Formula; Space group; Case; Theory; Remark; Result; lab value
InNi2Sb; Pmn2_1; -4.5% uniaxial strain along [001]; PBEsol; -; V/N 15.9 A^3/atom; -
Br3Cl3Cs2Pb2; Pmmm; -; HSE03; doubtful: it includes the strain energy of another functional's geometry; energy relative to the ordered P-4m2 structure -6.190 meV atom⁻¹; -
As2In5P3; R3m; -; revPBE+D3(BJ); doubtful: it includes the strain energy of another functional's geometry; E_f -0.10 eV/atom; -
FeCoPdNi; Pmmm; -; EAM (force field); without LO-TO splitting; highest-frequency Γ mode without LO–TO splitting 268 cm-1; -
LiO2Sb; Pmma; +2% biaxial strain in the (001) plane; LDA; doubtful: it relaxed to a cell whose proportions differ from the given one's by over 8%; "strain energy Es 6.223 meV atom⁻¹; average in-plane stress (tensile positive) 3.904 GPa"; -
Mg3Pb3S4Se2; Cm; -; SevenNet-l3i5 (machine-learned potential); -; frequency of the lowest Γ-point optical mode (negative values denote imaginary frequencies) 31.07 cm-1; -
tantalum pentoxide; Pmmn; -; SevenNet-l3i5+D3(BJ) (machine-learned potential); -; energy per atom referenced to the I4/mmm structure -175.7 meV atom⁻¹; -
calcium chloride; P4_2/mnm; at 6 GPa; r2SCAN; -; "lattice parameter a 6.123 Å; lattice parameter c 4.027 Å; D_calc 2.441 g/cc; mean nearest-neighbour distance 2.609 Å; d_min(Cl–first shell) 2.609 Å; longest Cl–X distance (X = first-shell neighbor) 2.648 Å"; CaCl2 (Pnnm) at ambient pressure: density 2.16 g/cm³ (298 K)
TaMoN2; P-6; -; PBE; -; "D_calc 11.27 g/cc; mean nearest-neighbour distance 2.072 Å; lattice parameter a 5.190 Å; lattice parameter c 5.777 Å; mean Mo-site bond distance (CN = 6) 2.155 Å"; -
monoclinic tricobalt tetraselenide; -; -; HSE06; -; total magnetic moment per atom 0.17 μB per atom; -
Co2RuSi; Fm-3m; on the lattice of Co2MnSi; LDA; -; "average DOS within approximately ±0.2 eV of the Fermi level 1.583 states/eV per atom; maximum local spin moment 0.966 Bohr magnetons"; -
rock-salt hafnium nitride; -; -; LDA; -; "average DOS within approximately ±0.2 eV of the Fermi level 0.298 states/eV per atom; average Fermi velocity 11.14 10⁵ m/s"; -
As2LaLiV; Pmmm; spins ferromagnetic; r2SCAN; doubtful: it includes the strain energy of another functional's geometry; E_f -0.86 eV/atom; -
rutile GeO2; P42/mnm; -; LDA; -; "mean electronic dielectric constant ε∞ 4.433; directionally averaged long-wavelength refractive index 2.106"; electronic permittivity 4.4 (along c), refractive index 2.05 (tetragonal, rutile)
Ge7Pb; Pmm2; -; PBE; -; E_f 0.09 eV/atom; -
Br6CsGe2Rb; Pm; -; PBEsol; -; "D_calc 3.944 g/cc; mean nearest-neighbour distance 2.708 Å; lattice parameter a 6.162 Å; cell length b 7.578 Å; lattice parameter c 7.977 Å; angle β between the conventional lattice vectors a and c 107.7 deg"; -